aluminum tantalate (AlTaO$_{4}$) (space group C2/m, No. 12)
functional: DFT (r2SCAN)
formation energy: -3.20 eV per atom

PbSnS$_{2}$ (space group Pmc2$_{1}$, No. 26)
functional: r2SCAN+rVV10
formation energy: -0.60 eV per atom

AgIn$_{2}$AsTe$_{2}$ (space group Cc, No. 9)
functional: r2SCAN+rVV10
shear modulus: 17 GPa
Young's modulus: 45 GPa

Na2AuAs (space group Cmcm)
functional: HSE06 with spin-orbit coupling
inversion energy by HSE06 (negative if inverted): 0.72 eV
band gap by HSE06 with spin-orbit coupling: 0.62 eV
topological band gap by HSE06: 0.00 eV

Mg2TeSe (space group P-4m2)
functional: hybrid DFT (HSE06)
calculated least direct gap: 2.84 eV
calculated band gap with spin-orbit coupling: 2.58 eV

V(PO4)F (space group C2/c)
functional: DFT (r2SCAN)
bulk modulus: 80 GPa

InAsF$_{6}$ (space group R$\bar{3}$, No. 148)
functional: DD-RSH-CAM with spin-orbit coupling
calculated excess of the least direct gap over the band gap by DD-RSH-CAM: 0.23 eV

La2PdCu (space group Amm2)
functional: DFT (r2SCAN)
magnetic moment: 0.00 μB per atom

K2C2O4 (space group Pbam), (111) surface
functional: r2SCAN+rVV10
surface energy: 0.34 J/m²

K$_{3}$MnO$_{3}$ (space group P2$_{1}$/c, No. 14)
functional: HSE06, on the structure from r2SCAN, of the electrons alone, at long wavelengths
birefringence: 0.171
refractive index: 1.698

SrTiN$_{2}$ (space group P4/nmm, No. 129)
functional: full matrix elements in PBEsol, on HSE06's bands
electron mobility from full matrix elements: 180 cm²/(V s)

HgCd$_{4}$Te$_{5}$ (space group I$\bar{4}$, No. 82)
functional: DD-RSH-CAM with spin-orbit coupling
calculated band gap: 1.22 eV
observed: HgCd4Te5 (alloy, F-43m): band gap 1.05 eV (300 K, optical transmission)

SrZn$_{2}$O$_{3}$ (space group Immm, No. 71), temperature: 300
functional: Boltzmann equation in PET-MAD, on a structure that the potential relaxed and DFT didn't
share of the lattice thermal conductivity that is tunnelling between modes at 300 K by the Boltzmann equation in a learned potential: 9.45 %
share of the heat-carrying phonons' scattering that is by four-phonon collisions at 300 K by the Boltzmann equation in a learned potential: 11.4 %
free path beyond which half of the heat is carried at 300 K by the Boltzmann equation in a learned potential: 12.5 nm
lattice thermal conductivity along a at 300 K by the Boltzmann equation in a learned potential: 3.94 W/(m K)
lattice thermal conductivity along b at 300 K by the Boltzmann equation in a learned potential: 4.96 W/(m K)
lattice thermal conductivity along c at 300 K by the Boltzmann equation in a learned potential: 4.69 W/(m K)

Co$_{2}$NbGa (space group Fm$\bar{3}$m, No. 225)
functional: r2SCAN, with independent particles
film's extinction coefficient k at 365 nm: 3.66
film's refractive index n at 365 nm: 3.01

InGaBi2 (space group P-4m2)
functional: r2SCAN+rVV10
formation energy: 0.05 eV per atom

calcium squarate (CaC$_{4}$O$_{4}$) (space group I4$_{1}$/amd, No. 141)
functional: hybrid DFT (HSE06)
calculated least direct gap: 5.49 eV

potassium tetrafluoroaluminate (KAlF$_{4}$) (space group P4/mbm, No. 127), (001)-oriented surface
functional: r2SCAN+rVV10
surface energy: 0.40 J/m²

Cu$_{2}$GaBS$_{4}$ (space group I$\bar{4}$, No. 82)
functional: hybrid DFT (HSE06)
calculated band gap: 3.10 eV

In$_{4}$Se$_{3}$S (space group P6$_{3}$mc, No. 186)
functional: AMSET without the carriers' screening of phonons (r2SCAN's bands fitted to HSE06's, with spin-orbit coupling)
mobility of electrons at 600 K by AMSET: 175 cm²/(V s)
peak power factor with electrons at 600 K by AMSET: 4.6 μW/(cm K²)
Seebeck coefficient with 10¹⁹ electrons per cm³ at 600 K by AMSET: -156 μV/K
peak figure of merit with electrons at 600 K for an assumed lattice: 0.24
mobility of electrons at 600 K by AMSET along the second-best axis: 159 cm²/(V s)
rate at which polar phonons scatter electrons in the pure crystal at 600 K: 58.5 per ps

spinel CoCr2O4 (space group Fd-3m)
functional: hybrid DFT (HSE06)
remark: without scattering by spins
lattice thermal conductivity along a at 300 K by the Boltzmann equation in HSE06: 54.60 W/(m K)
lattice thermal conductivity along b at 300 K by the Boltzmann equation in HSE06: 54.60 W/(m K)
lattice thermal conductivity along c at 300 K by the Boltzmann equation in HSE06: 54.60 W/(m K)
mean lattice thermal conductivity with one isotope of each element at 300 K by the Boltzmann equation in HSE06: 55.29 W/(m K)
lattice thermal conductivity in its best direction at 300 K by the Boltzmann equation in HSE06: 54.60 W/(m K)

Cu$_{2}$CdSiSe$_{2}$S$_{2}$ (space group C2, No. 5)
functional: Boltzmann equation in r2SCAN
ratio of the best direction's lattice thermal conductivity to the worst's at 300 K by the Boltzmann equation in r2SCAN: 1.21
lattice thermal conductivity in its worst direction at 300 K by the Boltzmann equation in r2SCAN: 2.90 W/(m K)
mean width of the phonons, as a share of their frequency, in r2SCAN at 300 K: 3.4 %
mean lattice thermal conductivity at 300 K by the Boltzmann equation in r2SCAN: 3.28 W/(m K)

wurtzite gallium arsenide (space group P6$_{3}$mc, No. 186)
functional: DFT (r2SCAN)
bulk modulus: 72 GPa
observed: GaAs (F-43m): bulk modulus 74.8 GPa

NaNi2IO6 (space group R3)
functional: r2SCAN+U
magnetic moment: 0.00 μB per atom

DyMoO4Br (space group P-1)
functional: Boltzmann equation in r2SCAN
share of the lattice thermal conductivity that is tunnelling between modes at 300 K by the Boltzmann equation in r2SCAN: 35.89 %
ratio of the best direction's lattice thermal conductivity to the worst's at 300 K by the Boltzmann equation in r2SCAN: 1.47
lattice thermal conductivity in its worst direction at 300 K by the Boltzmann equation in r2SCAN: 0.78 W/(m K)
mean width of the phonons, as a share of their frequency, in r2SCAN at 300 K: 4.6 %
mean lattice thermal conductivity in r2SCAN at 300 K: 0.934 W/(m K)

Ag$_{2}$CdGeTe$_{4}$ (space group I$\bar{4}$, No. 82), temperature: 300
functional: DFT (PBEsol)
share of the heat-carrying phonons' scattering that is by four-phonon collisions at 300 K by the Boltzmann equation in PBEsol: 26.5 %
free path beyond which half of the heat is carried at 300 K by the Boltzmann equation in PBEsol: 54.4 nm

Sr$_{2}$GdBiO$_{6}$ (space group P2$_{1}$/c, No. 14)
functional: DFT (r2SCAN)
formation energy: -2.63 eV per atom

LuNiO3 (space group Pnma)
functional: Meep, on r2SCAN with the gap of HSE06
wire-grid extinction ratio at 365 nm: 12.4 dB
wire-grid transmittance at 365 nm: 62 %

skutterudite Ge$_{3}$Ir$_{2}$Se$_{3}$
functional: DFT (r2SCAN)
electronic permittivity: 13.57

TaRuSb (space group F$\bar{4}$3m, No. 216)
functional: DFT (r2SCAN)
largest coupling of a shear thickness vibration: 6.0 %
largest transverse coefficient e31,f of a clamped film: 1.38 C/m²
largest harvesting figure e31,f²/ε: 7.1 GPa

spinel tin nitride
functional: Meep, on r2SCAN+rVV10 with the gap of HSE06
wire-grid extinction ratio at 193 nm: 45.4 dB
wire-grid transmittance at 193 nm: 16 %

TiSn9O20 (space group C2/m)
functional: DFT (r2SCAN)
calculated band gap: 2.21 eV

Cs$_{2}$KMoF$_{6}$ (space group Fm$\bar{3}$m, No. 225)
functional: HSE06 with independent particles
Abbe number on HSE06's bands: 81.0
electronic permittivity by independent particles on HSE06's bands: 2.31
absorption coefficient at 193 nm on HSE06's bands: 0.405 per μm